Calculations on HoTm5N6 (#12) with r²SCAN yield a volume of 13.8 Å^3/atom.

Calculations on SbOF3 (Imma) with r2SCAN+rVV10 yield a volume of 13.1 Å^3/atom.

When Pb2GeS4 (P21/c) is measured, the volume is 25.22 Å³/atom (diffraction). Calculations on Pb2GeS4 (#14) with r2SCAN+rVV10 yield a volume of 25.5 Å^3/atom.

With r2SCAN+rVV10, we obtain for KAgYBr6 (#5) a volume of 33.8 Å^3/atom.